Computed values

## ordered Ge$_{0.5}$Sn$_{0.5}$S$_{0.5}$Te$_{0.5}$ [Amm2, #38], 2D sheet, number of layers: 1
r²SCAN+rVV10 results
calculated direct band gap: 0.843 eV

## ordered AlP$_{0.25}$As$_{0.5}$Sb$_{0.25}$(11$\bar{2}$0) slab [R3m, #160], film thickness 4.1 Å
DFT-r2SCAN results
VBM depth below vacuum: 5.82 eV

## La2Zn6SnGe2 [Amm2]
DFT-r2SCAN results
ρ: 7.021 g/cm³
avg. NN distance r$_{NN}$: 2.672 Å
lattice parameter along the a axis: 4.205 Å
lattice parameter b: 13.47 Å
c: 7.802 Å
Ge–neighbour distance averaged over the 5 closest atoms: 2.587 Å

## famatinite Cu3SbS4 [I-42m]
DFT-r2SCAN results
DOS within ~0.4 eV of E$_{F}$: 0.236 states/eV per atom

## W4SSe7 [P3m1], neutral Se vacancy (site 3 of 7), 36-atom cell
PBE+D3(BJ) results
calculated largest spacing between adjacent energy levels near the Fermi level: 0.562 eV
calculated highest occupied to lowest unoccupied eigenvalue gap: 0.562 eV

## NiPdSi$_{2}$(110) slab [Pmm2, #25], film thickness 11.4 Å
r²SCAN+rVV10 results
remark: doubtful
vacuum work function: 4.87 eV

## Ge$_{11}$Si [P1, #1], indium incorporated on the germanium sublattice (site 3 of 11), 1 out of 22
DFT-PBE results
remark: doubtful: it includes the strain energy of another functional's geometry
ΔE$_{sub}$: 0.66 eV

## MnP-type rhodium germanide(001) slab, film thickness 6.5 Å
DFT-PBE results
remark: doubtful
DOS within ~0.2 eV of E$_{F}$: 0.300 states/eV per atom

## ordered Mg$_{0.5}$Cd$_{0.25}$Zn$_{0.25}$O(11$\bar{2}$0) slab [R$\bar{3}$m, #166], film thickness 7.7 Å
SevenNet-0 (machine-learned potential) results
surface energy: 1.54 J/m^2

## Zn$_{3}$SeTe$_{2}$ [P3m1, #156]
DFT-PBE results
direction-averaged hole mass m$_{h}$ (harmonic mean): 0.184 m_e

## ordered Sr$_{2}$Mg$_{0.5}$Zn$_{0.5}$N$_{2}$ [Cmmm, #65]
DFT-PBEsol results
mean atomic volume: 19.2 A^3/atom

## ordered PtS$_{0.5}$SeTe$_{0.5}$ [Cm, #8]
DFT-PBE results
DOS within ~0.2 eV of E$_{F}$: 0.232 states/eV per atom

## strontium disilicide (SrSi$_{2}$) [P4$_{1}$32, #213], lead incorporated on the silicon sublattice, 1 out of 16
PET-OMAD-S (machine-learned potential) results
ΔE$_{sub}$: 0.93 eV

## In$_{3}$PAs$_{2}$(11$\bar{2}$0) slab [P3m1, #156], film thickness 8.6 Å
HSE06+D3(BJ) results
calculated band gap: 1.56 eV
lab value: bulk In3PAs2 (alloy, F-43m): band gap 0.7 eV (0 K, transmission edge and photoluminescence)

## β-tin(IV) nitride
DFT-r2SCAN results
calculated largest spacing between adjacent energy levels near the Fermi level: 0.540 eV
calculated highest occupied to lowest unoccupied eigenvalue gap: 0.540 eV
lab value: Sn3N4 (γ, spinel, Fd-3m): band gap 1.6 eV (direct, approximate)

## NbWCN [Pmm2], neutral C vacancy, 32-atom cell
DFT-r2SCAN results
mean outward NN displacement Δr around the defect: 0.013 Å
largest displacement magnitude among host-lattice atoms: 0.041 Å

## CrHf$_{2}$CN$_{2}$ [I4mm, #107]
DFT-PBEsol results
DOS within ~0.4 eV of E$_{F}$: 0.274 states/eV per atom
spin polarization around the Fermi energy: 6.80 %
maximum local spin moment: 2.532 μB

## CoRh(11$\bar{2}$0) slab [R$\bar{3}$m, #166], film thickness 9.1 Å
DFT-PBEsol results
calculated band gap: 0.00 eV

## o-silicon phosphide, 2D sheet, 2-layer stack
r²SCAN+D3(BJ) results
EA: 3.96 eV

## Cd$_{2}$BaSb$_{2}$(11$\bar{2}$0) slab [P$\bar{3}$m1, #164], film thickness 9.7 Å
DFT-PBE results
surface energy: 0.38 J/m^2

## PtHfSi(010) slab [Pnma, #62], film thickness 7.8 Å
DFT-PBE results
avg. NN distance r$_{NN}$: 2.535 Å
slab thickness between the outermost nuclei: 6.254 Å
shortest interatomic distance d$_{min}$: 2.385 Å

## Fe$_{4}$SbAs$_{3}$S$_{4}$ [P1, #1]
DFT-PBEsol results
mean atomic volume: 14.4 A^3/atom

## palladium (Pd), (001) slab, film thickness 9.9 Å
DFT-PBE results
surface energy: 1.50 J/m^2
lab value: Pd (fcc, Fm-3m): mean surface energy 2.1 J/m²

## ZnMgGeO$_{4}$ [C2/m, #12]
DFT-r2SCAN results
Ge–neighbour distance averaged over the 4 closest atoms: 1.773 Å

## yttrium(III) oxide (Y$_{2}$O$_{3}$) [R$\bar{3}$c, #167], (0001) slab, film thickness 10.1 Å
DFT-PBEsol results
VBM depth below vacuum: 3.46 eV

## Hf3ZrC4 [Pmmm], neutral Hf vacancy (site 1 of 2), 32-atom cell, from the pure elements
DFT-PBE results
E$_{f}$: 8.94 eV

## zinc(II) selenide (ZnSe), (110) slab, film thickness 10.0 Å
PBE+D4 results
remark: doubtful: it includes the strain energy of another functional's geometry
surface energy: 0.54 J/m^2
lab value: surface energy 0.6 J/m² ((110) face, fracture energy, fracture experiments)

## TaTiCN(11$\bar{2}$0) slab [R3m, #160], film thickness 9.2 Å
DFT-r2SCAN results
remark: doubtful
DOS within ~0.2 eV of E$_{F}$: 0.287 states/eV per atom

## rocksalt cesium bromide
DFT-PBEsol results
lattice parameter along the a axis: 7.201 Å
ρ: 3.786 g/cm³
avg. NN distance r$_{NN}$: 3.600 Å
shortest interatomic distance d$_{min}$: 3.600 Å
lab value: a = 7.23 Å (β, rock-salt); CsBr (Pm-3m): density 4.433 g/cm³ (single crystal, 300 K)

## PtZrGe(110) slab [F$\bar{4}$3m, #216], film thickness 6.5 Å
SevenNet-0 (machine-learned potential) results
surface energy: 1.32 J/m^2

## 1T-tin(IV) selenide, 2D sheet, 4-layer stack
MS2 results
VBM depth below vacuum: 6.18 eV

## ordered Sn$_{0.25}$Ge$_{0.75}$Te$_{0.125}$S$_{0.125}$Se$_{0.75}$ [Cm, #8]
DFT-PBE results
direction-averaged hole mass m$_{h}$ (harmonic mean): 0.428 m_e